DFT results

r2SCAN meta-GGA predicts that CoSi9 (R-3m) has an atomic volume of 18.3 Å^3/atom.
r2SCAN meta-GGA gives Mo5Y (Cmcm) a ΔE_f of 0.09 eV per atom.
r2SCAN meta-GGA predicts that Cu2Ge2Zn (P3m1) has a ΔE_f of -0.03 eV per atom.
r2SCAN meta-GGA gives Ge6Pt7Sc4 (Im-3m) a bulk elastic modulus of 157 GPa.
r2SCAN meta-GGA predicts that Ag4Ba2O3 (P63/mmc) has a volumetric mass density of 7.11 g/cm³, a formation energy with respect to competing phases of 204 meV per atom, a cohesive energy (E_coh) of 3.83 eV per atom and a DOS(E_F) of 0.04 per eV per atom.
diffusion Monte Carlo on cohesion (with LDA's fixed nodes) predicts that F4Si (Pbcn) has a DMC cohesive energy of 5.07 eV per atom.
r2SCAN meta-GGA gives RbDy2AlO5 (R32) a ΔE_f of -3.36 eV per atom.
r2SCAN meta-GGA predicts that FeSc (P6/mmm) has a volumetric mass density of 4.56 g/cm³, a formation energy with respect to competing phases of 296 meV per atom, a cohesive energy (E_coh) of 4.17 eV per atom and a DOS(E_F) of 0.71 per eV per atom.
r2SCAN meta-GGA gives La3Rh2Pt (P21/m) an atomic volume of 25.1 Å^3/atom.
r2SCAN+rVV10 predicts that CrI2 (I41/amd) has a ΔE_f of -0.59 eV per atom. In experiments on CrI2 (phase not stated), the formation enthalpy is -158.3 kJ/mol, or -0.5469 eV/atom (298 K).
r2SCAN meta-GGA gives BaCoTe3 (Pnma) a total magnetic moment per atom of 0.00 Bohr magnetons per atom.
r2SCAN+rVV10 predicts that GaI6Re (P-1) has a ΔE_f of -0.19 eV per atom.
HSE06 hybrid DFT predicts that KLa5LiMoO18Tc4 (Pc) has an atomic volume of 12.5 Å^3/atom.
HSE06 hybrid DFT gives BiIrO6Sc (R3) a largest site-resolved magnetic moment of 1.14 μB, a μ_0M_s of 0.00 T and an energetic preference for ferromagnetism over the lowest-lying alternative ordering of -53 meV per magnetic atom.
r2SCAN meta-GGA gives CoMg3O20Ru3SbU2 (Cmm2) a calculated E_g (direct) of 0.14 eV.
r2SCAN meta-GGA predicts that NbSb2TiZr2 (Immm) has a volumetric mass density of 7.54 g/cm³, a cohesive energy (E_coh) of 5.29 eV per atom and a DOS(E_F) of 0.47 per eV per atom.
r2SCAN meta-GGA predicts that MgMn3Ni4 (P4/mmm) has a bulk elastic modulus of 136 GPa.
HSE06 hybrid DFT gives AlCu3LaO12Tc3 (R-3) a largest site-resolved magnetic moment of 1.70 μB and a μ_0M_s of 0.34 T.
r2SCAN meta-GGA predicts that Fe8Nb3Zn (P3m1) has a ΔE_f of -0.03 eV per atom.
r2SCAN meta-GGA gives HgLiMn2 (Fm-3m) a bulk elastic modulus of 69 GPa.
r2SCAN+rVV10 predicts that CrInS5Zn2 (Pc) has an atomic volume of 20.6 Å^3/atom.
r2SCAN+rVV10 predicts that LiInS2 (Pnnm) has an atomic volume of 18.5 Å^3/atom. In the lab, LiInS2 (Pna21) shows a volume of 22.43 Å³/atom (diffraction).
r2SCAN meta-GGA gives spinel CoCr2O4 (Fd-3m) a modulus of rigidity (G) of 83 GPa and a modulus of elasticity in tension of 218 GPa.
r2SCAN+D4 gives 1T-SiTe2 (P-3m1) a calculated energy gap of 0.00 eV.